First-principles data

| Formula | Space group | System | Theory | Remark | Result | experimental value |
|---|---|---|---|---|---|---|
| Nb3Te4 | P63/m | - | DFT-PBE | - | cell volume per atom 26.2 A^3/atom | volume 25.69 Å³/atom (diffraction) |
| (112̄0)-oriented 9R-ZnS surface | No. 160 | 7.7 Å film | DFT-PBE | - | average nearest-neighbor distance ⟨d_NN⟩ 2.291 Å; extent of the slab's atomic coordinates along the surface normal 6.108 Å; shortest interatomic distance d_min 2.263 Å | - |
| TiSnS₂TeSe | - | 2D form | MACE-MPA-0 (machine-learned potential) | - | formation energy from the elements -0.68 eV atom⁻¹ | - |
| B3 MgO | - | - | DFT (LDA) | - | cell volume per atom 11.6 A^3/atom | MgO (Fm-3m): volume 9.35 Å³/atom (300 K, diffraction) |
| LiLaTi2O6 | Pmm2 | - | BLYP | - | calculated largest gap near E_F 2.182 eV; calculated HOMO-LUMO gap 2.182 eV | - |
| HfWTe₈ | No. 89 | - | DFT-PBE | - | lattice parameter a 6.583 Å; c-axis length 7.011 Å; ρ_calc 7.559 g cm⁻³; average nearest-neighbor distance ⟨d_NN⟩ 2.865 Å; shortest interatomic distance d_min 2.854 Å | - |
| (001)-oriented face-centered cubic Zr surface | - | 11.2 Å film | MEAM (force field) | - | specific surface energy 2.54 J m-2 | Zr (α (hcp), P63/mmc): mean surface energy 1.9 J/m² |
| Pb12S10TeSe | C2/m | - | DFT-PBE | - | electron effective mass 0.16 mₑ | - |
| ordered W₀.₅Mo₀.₅O₃ | No. 99 | - | HSE03 | - | calculated largest gap near E_F 0.867 eV; calculated HOMO-LUMO gap 0.867 eV | - |
| MgZr | R-3m | (11-20) surface, 6.1 Å film | optB88-vdW | - | calculated band gap 0.00 eV | - |
| lonsdaleite Si | - | - | DFT-PBEsol | - | cell volume per atom 20.0 A^3/atom | Si (Fd-3m): volume 20.02 Å³/atom (300 K, diffraction) |
| ordered TiSi₀.₅Ge₀.₅ | No. 47 | under -1.2% of biaxial strain in the (100) plane (on the ordered crystal's own axes) | PW91 | - | near-Fermi-level density of states (DOS, window half-width ≈ 0.4 eV) 0.653 states/eV per atom | - |
| ordered Si₀.₅Ge₂.₅N₄ | No. 166 | - | DFT (LDA) | doubtful: it includes the strain energy of another functional's geometry | formation energy from the elements -0.62 eV atom⁻¹ | - |
| TaWSi4 | F222 | - | SCAN | - | near-Fermi-level density of states (DOS, window half-width ≈ 0.4 eV) 0.363 states/eV per atom | - |
| D022 NbPd₃ | No. 139 | - | PET-OMAD-S (machine-learned potential) | - | cell volume per atom 15.0 A^3/atom | volume 15.01 Å³/atom (diffraction) |
| (110)-oriented CoNiGeSi surface | No. 99 | 6.6 Å film | optB88-vdW | doubtful: it includes the strain energy of another functional's geometry | specific surface energy 1.10 J m-2 | - |